First-principles data

Ca2YMn3O7 [Pmmm] | PBE+U | lattice constant a 3.703 Å | lattice constant b 4.016 Å | lattice constant c 11.70 Å
orthorhombic InAgO [Cmme], at 9 gigapascals | DFT-PBEsol (remark: doubtful) | lattice constant a 6.995 Å | mean distance to the nearest neighbour 2.131 Å | mean distance from the Ag site to its 2 nearest neighbours 2.103 Å
trigonal WMo3S3Se5 [P3m1], ε_biax = +0.8% in the (0001) plane | PBE+D3(BJ) | lattice constant a 3.254 Å | lattice constant c 24.94 Å | density 6.988 g/cm³ | mean distance to the nearest neighbour 2.473 Å | shortest distance from S to its first shell of neighbours 2.414 Å | longest distance from S to its first shell of neighbours 2.421 Å
orthorhombic NbVP2 [Imm2], ε_biax = -1.5% in the (001) plane | DFT-PBE | lattice constant a 3.196 Å | lattice constant b 3.238 Å | lattice constant c 11.21 Å | density 5.890 g/cm³ | mean distance to the nearest neighbour 2.432 Å | shortest distance from V to its first shell of neighbours 2.401 Å
tetragonal MgZr2N3Cl [P4/mmm] | DFT-PBEsol | lattice constant a 3.165 Å | lattice constant c 9.459 Å | density 4.982 g/cm³ | mean distance to the nearest neighbour 2.213 Å
orthorhombic NiAg2Al5 [Pmm2], ε_biax = +2.4% in the (001) plane | DFT-PBEsol | lattice constant a 3.060 Å | lattice constant b 3.880 Å | lattice constant c 10.53 Å | density 5.439 g/cm³ | mean distance to the nearest neighbour 2.547 Å | shortest distance from Ag to its first shell of neighbours 2.474 Å
tetragonal MgZnTe2 [P-4m2], ε_biax = +2.4% in the (110) plane | DFT-PBE | lattice constant a 4.461 Å | lattice constant c 6.543 Å | density 4.404 g/cm³ | mean distance to the nearest neighbour 2.740 Å | shortest distance from Mg to its first shell of neighbours 2.821 Å | longest distance from Mg to its first shell of neighbours 2.821 Å
hexagonal NaLiS2 [P63/mmc], uniaxially strained by -0.8% along [1-100] | DFT-PBEsol | lattice constant a 4.110 Å | lattice constant c 10.33 Å | density 2.054 g/cm³ | mean distance to the nearest neighbour 2.419 Å | shortest distance from Li to its first shell of neighbours 2.596 Å | longest distance from Li to its first shell of neighbours 2.613 Å
rhombohedral Li2Mn3GaO8 [R-3m] | DFT-r2SCAN | lattice constant a 5.701 Å | lattice constant c 14.35 Å | density 4.644 g/cm³ | mean distance to the nearest neighbour 1.923 Å | shortest distance from O to its first shell of neighbours 1.915 Å | longest distance from O to its first shell of neighbours 2.012 Å
Nb2GaC MAX phase [P63/mmc] | DFT-PBE | lattice constant a 3.144 Å | lattice constant c 13.59 Å | density 7.639 g/cm³ | mean distance to the nearest neighbour 2.347 Å [expt.: a = 3.13 Å (H phase (Cr2AlC type)), density 7.73 g/cm³ (theoretical density from lattice parameters)]
orthorhombic CdSn5Se6 [Cmm2], uniaxially strained by -0.5% along [010] | rVV10 | lattice constant a 7.601 Å | lattice constant b 22.18 Å | lattice constant c 4.107 Å | density 5.658 g/cm³ | mean distance to the nearest neighbour 2.900 Å | shortest distance from Cd to its first shell of neighbours 2.731 Å
rhombohedral Mg3InGaO6 [R3m] | DFT-PBEsol | lattice constant a 3.327 Å | lattice constant c 40.64 Å | density 4.520 g/cm³ | mean distance to the nearest neighbour 1.973 Å
monoclinic Ta2NbWO8 [C2/m], ε_biax = -1.2% in the (001) plane | DFT-PBE | lattice constant a 9.838 Å | lattice constant b 5.629 Å | lattice constant c 5.051 Å | density 9.103 g/cm³ | mean distance to the nearest neighbour 2.010 Å | shortest distance from Nb to its first shell of neighbours 2.026 Å
tetragonal RuNiAl2 [P4/mmm], ε_biax = +2% in the (110) plane | DFT-PBEsol | lattice constant a 2.983 Å | lattice constant c 5.786 Å | density 6.895 g/cm³ | mean distance to the nearest neighbour 2.530 Å | shortest distance from Al to its first shell of neighbours 2.530 Å | longest distance from Al to its first shell of neighbours 2.983 Å
hexagonal Na6CrP4 [P63mc] | DFT-PBE | lattice constant a 9.025 Å | lattice constant c 7.088 Å
InGaPSb [P3m1], +1% biaxial strain in the (0001) plane | DFT-PBEsol | lattice constant a 4.267 Å | lattice constant c 6.929 Å | density 5.126 g/cm³ | mean distance to the nearest neighbour 2.492 Å | shortest distance from Ga to its first shell of neighbours 2.372 Å | longest distance from Ga to its first shell of neighbours 2.633 Å
NbMoGe2Si2 [Pm] | DFT-r2SCAN | lattice constant a 6.300 Å | lattice constant b 3.391 Å | lattice constant c 8.717 Å | density 6.960 g/cm³ | mean distance to the nearest neighbour 2.558 Å | β of the conventional cell 90.06 °
rhombohedral In2PAs [R3m] | DFT-PBE | lattice constant a 4.293 Å | lattice constant c 42.09 Å | density 4.976 g/cm³ | mean distance to the nearest neighbour 2.612 Å
Li2TaNbO6 [R-3], +0.8% uniaxial strain along [1-100] | DFT-PBE | lattice constant a 5.240 Å | lattice constant c 13.82 Å | density 5.843 g/cm³ | mean distance to the nearest neighbour 1.999 Å | shortest distance from Ta to its first shell of neighbours 1.998 Å | longest distance from Ta to its first shell of neighbours 2.002 Å
monoclinic hafnium titanate [Cm], ε_biax = +2% in the (010) plane | DFT-r2SCAN | lattice constant a 12.99 Å | lattice constant b 3.804 Å | lattice constant c 6.882 Å | density 5.936 g/cm³ | mean distance to the nearest neighbour 1.912 Å | shortest distance from O to its first shell of neighbours 1.747 Å [expt.: unstrained HfTiO4 (Pbcn): density 7.21 g/cm³]
trigonal Sn3S5Se [P3m1], uniaxially strained by -1% along [11-20] | PBE+D3(BJ) | lattice constant a 3.693 Å | lattice constant c 17.57 Å | density 4.794 g/cm³ | mean distance to the nearest neighbour 2.594 Å | shortest distance from Se to its first shell of neighbours 2.681 Å | longest distance from Se to its first shell of neighbours 2.690 Å
hexagonal InScAsI [P-6m2], at 1 gigapascals | rev-vdW-DF2 | lattice constant a 3.962 Å | lattice constant c 17.73 Å | density 4.984 g/cm³ | mean distance to the nearest neighbour 2.751 Å | shortest distance from I to its first shell of neighbours 3.035 Å | longest distance from I to its first shell of neighbours 3.035 Å
trigonal SrZn2Sb2 [P-3m1] | DFT-r2SCAN | lattice constant a 4.510 Å | lattice constant c 7.738 Å | density 5.626 g/cm³ | mean distance to the nearest neighbour 2.835 Å | shortest distance from Zn to its first shell of neighbours 2.708 Å | longest distance from Zn to its first shell of neighbours 2.791 Å [expt.: a = 4.5, c = 7.716 Å (polycrystal, powder X-ray diffraction)]
orthorhombic FeCo3 [Cmmm], ε_biax = -2.4% in the (001) plane | DFT-PBEsol | lattice constant a 4.820 Å | lattice constant b 6.785 Å | lattice constant c 2.527 Å | density 9.349 g/cm³ | mean distance to the nearest neighbour 2.410 Å | shortest distance from Co to its first shell of neighbours 2.410 Å
orthorhombic CdCrO3 [Pnma] | PBE+U | lattice constant a 13.59 Å | lattice constant b 3.816 Å | lattice constant c 5.277 Å
trigonal BaCd2P2 [P-3m1], ε_biax = -1.6% in the (0001) plane | DFT-PBE | lattice constant a 4.380 Å | lattice constant c 7.680 Å | density 5.520 g/cm³ | mean distance to the nearest neighbour 2.772 Å | shortest distance from Ba to its first shell of neighbours 3.246 Å | longest distance from Ba to its first shell of neighbours 3.246 Å [expt.: unstrained BaCd2P2 (P-3m1): a = 4.402 Å (powder, Guinier X-ray diffraction)]
monoclinic Ta2PdS6 [C2/m], uniaxially strained by +3% along [010] | PBE+D3(BJ) | lattice constant a 11.49 Å | lattice constant b 3.343 Å | lattice constant c 9.794 Å | density 6.418 g/cm³ | mean distance to the nearest neighbour 2.406 Å | shortest distance from Ta to its first shell of neighbours 2.492 Å [expt.: Ta2PdS6 (C2/m): a = 11.787, b = 3.272, c = 9.971 Å (diffraction, on the paper's own axes)]
Sr2GaTaO6 [I4/m], +0.5% biaxial strain in the (001) plane | DFT-PBE | lattice constant a 5.647 Å | lattice constant c 7.990 Å | density 6.802 g/cm³ | mean distance to the nearest neighbour 2.130 Å | shortest distance from O to its first shell of neighbours 1.995 Å | longest distance from O to its first shell of neighbours 2.023 Å [expt.: unstrained Sr2GaTaO6 (I4/m): a = 5.577 Å (X-ray powder diffraction)]
trigonal WMoN2 [P3m1], at 2 gigapascals | DFT-PBEsol | lattice constant a 2.828 Å | lattice constant c 11.39 Å | density 12.96 g/cm³ | mean distance to the nearest neighbour 2.142 Å | shortest distance from W to its first shell of neighbours 2.117 Å | longest distance from W to its first shell of neighbours 2.224 Å
tetragonal BaCaTi2O6 [P4/mmm] | DFT-r2SCAN | lattice constant a 5.564 Å | lattice constant c 3.919 Å | density 5.052 g/cm³ | mean distance to the nearest neighbour 2.123 Å
monoclinic Sn2SeTe [Cm], uniaxially strained by -1.5% along [001] | DFT-PBEsol | lattice constant a 13.76 Å | lattice constant b 6.134 Å | lattice constant c 8.515 Å | density 6.475 g/cm³ | mean distance to the nearest neighbour 2.986 Å | shortest distance from Te to its first shell of neighbours 3.068 Å
polarite (BiPd), uniaxially strained by +1.5% along [100] | DFT-PBE | lattice constant a 9.057 Å | lattice constant b 7.268 Å | lattice constant c 10.71 Å | density 11.89 g/cm³ | mean distance to the nearest neighbour 2.906 Å | shortest distance from Bi to its first shell of neighbours 2.878 Å [expt.: BiPd (Cmc21): a = 8.707, b = 7.203, c = 10.662 Å (diffraction, on the paper's own axes); unstrained BiPd (sobolevskite, P63/mmc): density 11.88 g/cm³ (X-ray density)]